Crystal  Symmetry  Case  Theory  Result  expt.
gallium(II) sulfide  -  isolated sheet, in-plane strain: +1.2%, biaxial  r2SCAN+SOC  min. optical phonon freq. at Γ (imag. as negative) 73.54 cm⁻¹  -
HfZrSi2O8  I-4m2  at 3 GPa  MACE-MPA-0 (machine-learned potential)  min. optical phonon freq. at Γ (imag. as negative) 139.4 cm⁻¹  -
NiMnFe2B2  Fmm2, orthorhombic  -  PET-OMat-S (machine-learned potential)  min. optical phonon freq. at Γ (imag. as negative) 91.46 cm⁻¹  -
ordered Sn0.25Si0.75  R3m, rhombohedral  +1.5% [0001] uniaxial strain  GFN1-xTB (tight binding)  min. optical phonon freq. at Γ (imag. as negative) 60.39 cm⁻¹  -
ordered Hf0.5Ti0.5N  Pmmn, orthorhombic  biaxial ε_∥ = -2%, (001) plane  PET-MAD-S 1.6 (machine-learned potential)  min. optical phonon freq. at Γ (imag. as negative) 113.5 cm⁻¹  -
ordered Ge0.125Si0.875  Cm, monoclinic  at 2 GPa  r2SCAN  min. optical phonon freq. at Γ (imag. as negative) 99.34 cm⁻¹  -
LuAuSn  F-43m  -  r2SCAN  min. optical phonon freq. at Γ (imag. as negative) 131.6 cm⁻¹  -
orthorhombic barium iodide  Pnma, orthorhombic  +1.5% [100] uniaxial strain  PBE  min. optical phonon freq. at Γ (imag. as negative) 15.95 cm⁻¹; one-third of the trace of the high-frequency dielectric tensor 4.203  -
Ga4TeSe3  P3m1  -  SevenNet-l3i5+D3(BJ) (machine-learned potential)  min. optical phonon freq. at Γ (imag. as negative) 15.44 cm⁻¹  -
ordered Hg0.5Zn0.5S  P63mc, hexagonal  -  LDA  min. optical phonon freq. at Γ (imag. as negative) 24.09 cm⁻¹  -
4H-silicon carbide  -  -  PBE  min. optical phonon freq. at Γ (imag. as negative) 190.5 cm⁻¹; one-third of the trace of the high-frequency dielectric tensor 7.123; direction-averaged n(0) 2.669; extraordinary minus ordinary refractive index 0.056  electronic permittivity = 6.56 (4-layer polytype, in the basal plane, long-wavelength limit of Cauchy fit to measured indices), refractive index = 2.7 (4H); SiC (4-layer polytype, P63mc): size of the birefringence = 0.0543 (doped, at 584 nm, interference fringes in a prism)
MoNb  Cmmm, orthorhombic  -  PBEsol  min. optical phonon freq. at Γ (imag. as negative) 195.1 cm⁻¹  -
Al2Ga  P-3m1, trigonal  -  LDA  min. optical phonon freq. at Γ (imag. as negative) 60.41 cm⁻¹  -
cinnabar-type mercuric selenide  -  -  LDA  min. optical phonon freq. at Γ (imag. as negative) 28.90 cm⁻¹  -
Ga2PdLi  Fm-3m, cubic  biaxial ε_∥ = +1.6%, (001) plane  AM05  min. optical phonon freq. at Γ (imag. as negative) 135.3 cm⁻¹  -
chromium tantalate  Cmmm, orthorhombic  -  PET-OMat-S (machine-learned potential)  min. optical phonon freq. at Γ (imag. as negative) 42.26 cm⁻¹  -
CuCa2O2Br2  -  isolated sheet, in-plane strain: +0.8%, biaxial  r2SCAN  min. optical phonon freq. at Γ (imag. as negative) 55.80 cm⁻¹  -
ordered CdSe0.5Te0.5  P-4m2, tetragonal  -  PBE+SOC  min. optical phonon freq. at Γ (imag. as negative) 27.81 cm⁻¹  -
C15 CaPd2  Fd-3m  at 1.5 GPa  SevenNet-l3i5 (machine-learned potential)  min. optical phonon freq. at Γ (imag. as negative) 61.84 cm⁻¹  -
GeSiO4  Cmmm  on the lattice of SnSiO4  LDA+U  min. optical phonon freq. at Γ (imag. as negative) 180.6 cm⁻¹  -
Fe3RuC4  R3, rhombohedral  -  PET-OMat-S (machine-learned potential)  min. optical phonon freq. at Γ (imag. as negative) 178.7 cm⁻¹  -
AlInCdO4  R3m, rhombohedral  -  SevenNet-l3i5 (machine-learned potential)  min. optical phonon freq. at Γ (imag. as negative) 69.54 cm⁻¹  -
ordered Hf0.25Ti0.75O2  I-42m, tetragonal  -  PBEsol  min. optical phonon freq. at Γ (imag. as negative) -88.47 cm⁻¹; one-third of the trace of the high-frequency dielectric tensor 7.071; direction-averaged n(0) 2.659; extraordinary minus ordinary refractive index -0.341  -
ordered W0.5Mo0.5Se2  P-6m2, hexagonal  -2.25% [0001] uniaxial strain, lateral dimensions fixed  GFN1-xTB (tight binding)  min. optical phonon freq. at Γ (imag. as negative) 25.83 cm⁻¹  -
Ir2TiZn  Fm-3m, cubic  biaxial ε_∥ = -2.4%, (111) plane  LDA  min. optical phonon freq. at Γ (imag. as negative) 175.1 cm⁻¹  -
NiAs-type CuSn  -  -0.5% [0001] uniaxial strain  PBEsol  min. optical phonon freq. at Γ (imag. as negative) 116.0 cm⁻¹  -
ordered Zr0.5Ti0.5SSe  P3m1, trigonal  biaxial ε_∥ = -4.5%, (0001) plane  MACE-MPA-0+D3(BJ) (machine-learned potential)  min. optical phonon freq. at Γ (imag. as negative) 30.56 cm⁻¹  -
Sn4Ru6GdLa  P6/mmm, hexagonal  -  MACE-MPA-0 (machine-learned potential)  min. optical phonon freq. at Γ (imag. as negative) -77.03 cm⁻¹  -
ordered Al0.5Ga0.5Sb  P3m1, trigonal  -  PET-OMAD-S (machine-learned potential)  min. optical phonon freq. at Γ (imag. as negative) 43.50 cm⁻¹  -
ordered Mg0.5Zn0.5O  Pmc21, orthorhombic  +1.6% [100] uniaxial strain, lateral dimensions fixed  PBEsol  min. optical phonon freq. at Γ (imag. as negative) 100.3 cm⁻¹  -
VSc  R-3m, rhombohedral  -  MACE-MPA-0 (machine-learned potential)  min. optical phonon freq. at Γ (imag. as negative) 33.09 cm⁻¹  -
tin monoselenide  -  isolated sheet  MACE-MPA-0 (machine-learned potential)  min. optical phonon freq. at Γ (imag. as negative) 42.80 cm⁻¹  -